| Crystal | Symmetry | System | Theory | Result | observed |
|---|---|---|---|---|---|
| monoclinic KSbSe2 | C2/c | gap: HSE06, wavelength: 589, thickness: 500 | an independent-particle absorption spectrum (r2SCAN+rVV10, shifted to HSE06's gap) | computed energy of the absorption threshold above the fundamental gap 0.20 eV; spread of the absorption onset energy E_onset between polarisations 0.50 eV; absorption coefficient at 589 nm 2.05 per μm; theoretical maximum solar cell efficiency for a film 500 nm thick 20.8 %; 589 nm refractive index 3.10; birefringence (λ = 589 nm) 1.018 | - |
| monoclinic HNaS | P21/m | gap: G0W0, wavelength: 589, thickness: 500 | an independent-particle absorption spectrum (r2SCAN, shifted to G0W0's gap) | computed energy of the absorption threshold above the fundamental gap 0.03 eV; 589 nm refractive index 1.74; birefringence (λ = 589 nm) 0.022 | - |
| Li2CrVO4 | C2/m | gap: own, wavelength: 589, thickness: 500 | r2SCAN+U | computed energy of the absorption threshold above the fundamental gap 0.35 eV; absorption coefficient at 589 nm 1.15 per μm; theoretical maximum solar cell efficiency for a film 500 nm thick 14.7 %; 589 nm refractive index 2.04; birefringence (λ = 589 nm) 0.650 | - |
| orthorhombic GaHg2Se4Tl | I222 | gap: HSE06, wavelength: 589, thickness: 500 | an independent-particle absorption spectrum (r2SCAN, shifted to HSE06's gap) | computed energy of the absorption threshold above the fundamental gap 0.73 eV; spread of the absorption onset energy E_onset between polarisations 0.23 eV; absorption coefficient at 589 nm 0.00 per μm; theoretical maximum solar cell efficiency for a film 500 nm thick 8.2 %; 589 nm refractive index 2.93; birefringence (λ = 589 nm) 0.502 | - |
| orthorhombic LaN3W | Pna21 | gap: G0W0, wavelength: 589, thickness: 500 | an independent-particle absorption spectrum (r2SCAN, shifted to G0W0's gap) | computed energy of the absorption threshold above the fundamental gap 0.33 eV; 589 nm refractive index 3.88; birefringence (λ = 589 nm) 0.685 | - |
| Sc4(SO3)(SO4)5 | P1 | gap: HSE06, wavelength: 589, thickness: 500 | an independent-particle absorption spectrum (r2SCAN, shifted to HSE06's gap) | computed energy of the absorption threshold above the fundamental gap 0.01 eV; 589 nm refractive index 1.63; birefringence (λ = 589 nm) 0.043 | - |
| Tl2InBr3 | Cmcm | gap: HSE06, wavelength: 490, thickness: 500 | an independent-particle absorption spectrum (r2SCAN+rVV10, shifted to HSE06's gap) | computed energy of the absorption threshold above the fundamental gap 0.04 eV; 490 nm refractive index 2.86; birefringence (λ = 490 nm) 0.282 | - |
| monoclinic O3V2 | P21/m | gap: HSE06, wavelength: 589, thickness: 500 | an independent-particle absorption spectrum (r2SCAN+U, shifted to HSE06's gap) | computed energy of the absorption threshold above the fundamental gap 0.51 eV; spread of the absorption onset energy E_onset between polarisations 0.51 eV; absorption coefficient at 589 nm 3.00 per μm; theoretical maximum solar cell efficiency for a film 500 nm thick 13.6 %; 589 nm refractive index 2.56; birefringence (λ = 589 nm) 1.065 | - |
| β-Mn2V2O7 | C2/m | gap: HSE06, wavelength: 589, thickness: 500 | an independent-particle absorption spectrum (r2SCAN+U, shifted to HSE06's gap) | computed energy of the absorption threshold above the fundamental gap 0.07 eV; spread of the absorption onset energy E_onset between polarisations 0.05 eV; absorption coefficient at 589 nm 0.00 per μm; theoretical maximum solar cell efficiency for a film 500 nm thick 17.2 %; 589 nm refractive index 2.76; birefringence (λ = 589 nm) 0.430 | - |
| monoclinic Be4O5Zn | P21 | gap: HSE06, wavelength: 589, thickness: 500 | an independent-particle absorption spectrum (r2SCAN, shifted to HSE06's gap) | computed energy of the absorption threshold above the fundamental gap 0.03 eV; spread of the absorption onset energy E_onset between polarisations 0.10 eV; absorption coefficient at 589 nm 0.00 per μm; theoretical maximum solar cell efficiency for a film 500 nm thick 0.0 %; Abbe's number 78.8 | - |
| rhombohedral Ba2CdO2S | R3m | gap: HSE06, wavelength: 589, thickness: 500 | an independent-particle absorption spectrum (r2SCAN, shifted to HSE06's gap) | computed energy of the absorption threshold above the fundamental gap 0.07 eV; spread of the absorption onset energy E_onset between polarisations 0.14 eV; absorption coefficient at 589 nm 0.00 per μm; theoretical maximum solar cell efficiency for a film 500 nm thick 2.8 %; Abbe's number 17.1 | - |
| fluorite-type BaF2 | - | gap: HSE06, wavelength: 220, thickness: 500 | an independent-particle absorption spectrum (r2SCAN, shifted to HSE06's gap) | computed energy of the absorption threshold above the fundamental gap 0.12 eV; spread of the absorption onset energy E_onset between polarisations 0.00 eV; absorption coefficient at 220 nm 0.00 per μm; theoretical maximum solar cell efficiency for a film 500 nm thick 0.0 %; 220 nm refractive index 1.57; birefringence (λ = 220 nm) 0.000 | refractive index = 1.474 (CaF2 structure, at 589 nm) |
| trigonal Sb2Se2Sn5Te6 | P-3m1 | gap: HSE06, wavelength: 589, thickness: 500 | an independent-particle absorption spectrum (r2SCAN+rVV10, shifted to HSE06's gap) | computed energy of the absorption threshold above the fundamental gap 0.16 eV; spread of the absorption onset energy E_onset between polarisations 0.03 eV; absorption coefficient at 589 nm 115.20 per μm; theoretical maximum solar cell efficiency for a film 500 nm thick 4.2 %; 589 nm refractive index 4.55; birefringence (λ = 589 nm) 0.230 | - |
| K2Cr4O13 | C2 | gap: HSE06, wavelength: 589, thickness: 500 | an independent-particle absorption spectrum (r2SCAN, shifted to HSE06's gap) | computed energy of the absorption threshold above the fundamental gap 0.29 eV; spread of the absorption onset energy E_onset between polarisations 0.21 eV; absorption coefficient at 589 nm 0.00 per μm; theoretical maximum solar cell efficiency for a film 500 nm thick 1.0 %; 589 nm refractive index 1.99; birefringence (λ = 589 nm) 0.095 | - |
| tetragonal CoKO2 | I-42d | gap: HSE06, wavelength: 589, thickness: 500 | an independent-particle absorption spectrum (r2SCAN+U, shifted to HSE06's gap) | computed energy of the absorption threshold above the fundamental gap 0.01 eV; 589 nm refractive index 2.12; birefringence (λ = 589 nm) 0.073 | - |
| triclinic ordered YCuSe0.5S1.5 | P-1 | gap: HSE06, wavelength: 589, thickness: 500 | an independent-particle absorption spectrum (r2SCAN+D4, shifted to HSE06's gap) | computed energy of the absorption threshold above the fundamental gap 0.07 eV; spread of the absorption onset energy E_onset between polarisations 0.63 eV; absorption coefficient at 589 nm 2.17 per μm; theoretical maximum solar cell efficiency for a film 500 nm thick 21.5 %; 589 nm refractive index 3.24; birefringence (λ = 589 nm) 0.235 | - |
| spinel CdLu2Se4 | - | gap: G0W0, wavelength: 589, thickness: 500 | an independent-particle absorption spectrum (r2SCAN+rVV10, shifted to G0W0's gap) | computed energy of the absorption threshold above the fundamental gap 0.07 eV; 589 nm refractive index 2.63; birefringence (λ = 589 nm) 0.000 | - |
| K3Au(N3)2 | P-3m1 | gap: HSE06, wavelength: 589, thickness: 500 | an independent-particle absorption spectrum (r2SCAN+rVV10, shifted to HSE06's gap) | computed energy of the absorption threshold above the fundamental gap 0.19 eV; spread of the absorption onset energy E_onset between polarisations 1.02 eV; absorption coefficient at 589 nm 0.00 per μm; theoretical maximum solar cell efficiency for a film 500 nm thick 4.1 %; 589 nm refractive index 2.00; birefringence (λ = 589 nm) 0.347 | - |
| Ca5SnBr6 | C2/m | gap: HSE06, wavelength: 589, thickness: 500 | an independent-particle absorption spectrum (r2SCAN+rVV10, shifted to HSE06's gap) | computed energy of the absorption threshold above the fundamental gap 0.04 eV; spread of the absorption onset energy E_onset between polarisations 0.25 eV; absorption coefficient at 589 nm 4.46 per μm; theoretical maximum solar cell efficiency for a film 500 nm thick 24.4 %; 589 nm refractive index 2.62; birefringence (λ = 589 nm) 0.081 | - |
| NaLiBe2As2 | P4/nmm | gap: HSE06, wavelength: 589, thickness: 500 | an independent-particle absorption spectrum (r2SCAN+rVV10, shifted to HSE06's gap) | computed energy of the absorption threshold above the fundamental gap 0.88 eV; spread of the absorption onset energy E_onset between polarisations 0.12 eV; absorption coefficient at 589 nm 0.19 per μm; theoretical maximum solar cell efficiency for a film 500 nm thick 9.6 % | - |
| Cs2Cd3Nb2S9 | P1 | gap: G0W0, wavelength: 589, thickness: 500 | an independent-particle absorption spectrum (r2SCAN, shifted to G0W0's gap) | computed energy of the absorption threshold above the fundamental gap 0.03 eV; 589 nm refractive index 2.21; birefringence (λ = 589 nm) 0.049 | - |
| triclinic C8N4S8 | P-1 | gap: HSE06, wavelength: 589, thickness: 500 | an independent-particle absorption spectrum (r2SCAN+D4, shifted to HSE06's gap) | computed energy of the absorption threshold above the fundamental gap 0.12 eV; spread of the absorption onset energy E_onset between polarisations 0.23 eV; absorption coefficient at 589 nm 29.75 per μm; theoretical maximum solar cell efficiency for a film 500 nm thick 27.5 %; 589 nm refractive index 2.33; birefringence (λ = 589 nm) 1.770 | - |
| Li2In2GeSe6 | Cc | gap: G0W0, wavelength: 589, thickness: 500 | an independent-particle absorption spectrum (r2SCAN+rVV10, shifted to G0W0's gap) | computed energy of the absorption threshold above the fundamental gap 0.54 eV; 589 nm refractive index 2.49; birefringence (λ = 589 nm) 0.067 | - |
| monoclinic Ag2GeIn2S6 | Cc | gap: G0W0, wavelength: 589, thickness: 500 | an independent-particle absorption spectrum (r2SCAN+rVV10, shifted to G0W0's gap) | computed energy of the absorption threshold above the fundamental gap 0.25 eV; 589 nm refractive index 2.58; birefringence (λ = 589 nm) 0.049 | - |
| monoclinic BeLiN | P21/c | gap: HSE06, wavelength: 589, thickness: 500 | an independent-particle absorption spectrum (r2SCAN+rVV10, shifted to HSE06's gap) | computed energy of the absorption threshold above the fundamental gap 0.84 eV; 589 nm refractive index 2.04; birefringence (λ = 589 nm) 0.091 | - |
| AgPb2BS4 | I-42m | gap: HSE06, wavelength: 589, thickness: 500 | an independent-particle absorption spectrum (r2SCAN+rVV10, shifted to HSE06's gap) | computed energy of the absorption threshold above the fundamental gap 0.17 eV; spread of the absorption onset energy E_onset between polarisations 0.23 eV; absorption coefficient at 589 nm 11.84 per μm; theoretical maximum solar cell efficiency for a film 500 nm thick 11.4 %; 589 nm refractive index 3.64; birefringence (λ = 589 nm) 0.173 | - |
| triclinic AsBeGaTe | P1 | gap: HSE06, wavelength: 589, thickness: 500 | an independent-particle absorption spectrum (r2SCAN, shifted to HSE06's gap) | computed energy of the absorption threshold above the fundamental gap 0.34 eV; spread of the absorption onset energy E_onset between polarisations 0.28 eV; absorption coefficient at 589 nm 0.00 per μm; theoretical maximum solar cell efficiency for a film 500 nm thick 13.7 %; 589 nm refractive index 3.29; birefringence (λ = 589 nm) 0.066 | - |
| K2PdBr6 | Fm-3m | gap: HSE06, wavelength: 589, thickness: 500 | an independent-particle absorption spectrum (r2SCAN+rVV10, shifted to HSE06's gap) | computed energy of the absorption threshold above the fundamental gap 0.65 eV; spread of the absorption onset energy E_onset between polarisations 0.00 eV; absorption coefficient at 589 nm 10.45 per μm; theoretical maximum solar cell efficiency for a film 500 nm thick 15.1 %; 589 nm refractive index 3.13; birefringence (λ = 589 nm) 0.000 | - |
| tetragonal AsCd | P42/mnm | gap: HSE06, wavelength: 589, thickness: 500 | an independent-particle absorption spectrum (r2SCAN+rVV10, shifted to HSE06's gap) | computed energy of the absorption threshold above the fundamental gap 0.01 eV; spread of the absorption onset energy E_onset between polarisations 0.81 eV; absorption coefficient at 589 nm 24.49 per μm; theoretical maximum solar cell efficiency for a film 500 nm thick 15.4 %; 589 nm refractive index 3.61; birefringence (λ = 589 nm) 0.097 | - |
| monoclinic FeO | C2/c | gap: HSE06, wavelength: 589, thickness: 500 | an independent-particle absorption spectrum (r2SCAN+U, shifted to HSE06's gap) | computed energy of the absorption threshold above the fundamental gap 1.16 eV; spread of the absorption onset energy E_onset between polarisations 0.28 eV; absorption coefficient at 589 nm 0.00 per μm; theoretical maximum solar cell efficiency for a film 500 nm thick 1.9 %; 589 nm refractive index 2.26; birefringence (λ = 589 nm) 0.071 | FeO (Fm-3m): refractive index = 2.32 (at 589 nm, approximate value) |
| 2H-S2W | - | gap: HSE06, wavelength: 589, thickness: 500 | an independent-particle absorption spectrum (r2SCAN+D4, shifted to HSE06's gap) | computed energy of the absorption threshold above the fundamental gap 0.64 eV; spread of the absorption onset energy E_onset between polarisations 0.81 eV; absorption coefficient at 589 nm 0.00 per μm; theoretical maximum solar cell efficiency for a film 500 nm thick 11.6 %; 589 nm refractive index 3.85; birefringence (λ = 589 nm) 1.280 | refractive index = 2.44 (layered, uniaxial, at 1550 nm, along c, spectroscopic ellipsometry), size of the birefringence = 1.31 (roughly, optically negative, for light of 1,550 nm, by spectroscopic ellipsometry, on exfoliated multilayer flakes) |
| trigonal La2Se3 | P-3m1 | gap: HSE06, wavelength: 589, thickness: 500 | an independent-particle absorption spectrum (r2SCAN, shifted to HSE06's gap) | computed energy of the absorption threshold above the fundamental gap 0.15 eV; spread of the absorption onset energy E_onset between polarisations 0.16 eV; absorption coefficient at 589 nm 0.00 per μm; theoretical maximum solar cell efficiency for a film 500 nm thick 8.8 %; 589 nm refractive index 2.88; birefringence (λ = 589 nm) 0.040 | - |